Calculated properties

[PBEsol+DMFT] NiAg4Al5 in P3m1, -2% biaxial strain in the (0001) plane: theoretical band gap = 0.00 eV
[PBEsol] Hf6MoSi in Pm-3: theoretical band gap = 0.00 eV
[HSE06] Cu2GeTe3 in Cm, no. 8, ordered Cm structure: theoretical band gap = 0.00 eV
[HSE06] Cu2TlAlSe4 in C2, no. 5: theoretical band gap = 0.72 eV
[HSE06] Cu2ZnSnS4 in I-4: theoretical band gap = 1.35 eV
[PBEsol] Ni3Sn-type Ni3In, +1.5% isotropic strain within the (0001) plane: theoretical band gap = 0.00 eV [measured: unstrained Ni3In (P63/mmc): band gap 0 eV (a metal, no gap)]
[HSE06] In2AlGa5P6As2 in Pm, no. 6: theoretical band gap = 1.72 eV
[revTPSS] Mg3Sn3Se2Te4 in C2/m, no. 12, ε_[001] = +2%, uniaxial: theoretical band gap = 0.17 eV
[HSE06] WIrNi2Ge2 in P4mm, no. 99: theoretical band gap = 0.00 eV
[PBEsol] CoPS in Pmn21 (remark: doubtful: the gap is so narrow that the bands may be crossed or inverted): theoretical band gap = 0.06 eV [measured: CoPS (pyrite-type derivative, tetragonal): band gap 0.4 eV (298 K)]
[HSE06] HfFePd6 in P4/mmm, no. 123, -2.4% isotropic strain within the (001) plane: theoretical band gap = 0.00 eV
[PBEsol] GaVS4 in Pnc2, no. 30: theoretical band gap = 0.00 eV
[r²SCAN+rVV10] PbMn2F6 in P-31m, no. 162, with the lattice vectors of PbCo2F6: theoretical band gap = 2.59 eV
[r2SCAN] As3N5 in C2/c, no. 15, pressure: 15 GPa: theoretical band gap = 1.80 eV
[HSE06] ZrCu2Sn in P63/mmc, -2.4% biaxial strain in the (0001) plane: theoretical band gap = 0.00 eV
[rSCAN] LaTi2FeO6 in R3: theoretical band gap = 0.00 eV
[HSE06] Ge2MnSe4 in C2/m, spins 120° spiral: theoretical band gap = 0.00 eV
[HSE06] Sn3Ge2Si in P3m1, no. 156, -0.75% isotropic strain within the (0001) plane: theoretical band gap = 0.00 eV
[LDA] Ta2GaCl6 in C2/m, no. 12, -1% isotropic strain within the (001) plane: theoretical band gap = 0.00 eV
[r²SCAN+rVV10] ordered InAs0.2Sb0.8 in R3m, no. 160, +4.5% equibiaxial strain in (0001), other strain components zero (remark: doubtful: the gap is so narrow that the bands may be crossed or inverted): theoretical band gap = 0.06 eV
[HSE06] Sr3CaO in Pm-3m, no. 221: theoretical band gap = 0.00 eV
[PBE0-1/3] C10H5ClF2As2OS in P-1, no. 2: theoretical band gap = 4.02 eV
[PBEsol+DMFT] BaAl2TiO6 in P4/mmm, no. 123: theoretical band gap = 1.04 eV
[HSE06] SrCoSb in P63/mmc, no. 194, with the lattice vectors of SrPdSb (remark: doubtful): theoretical band gap = 0.26 eV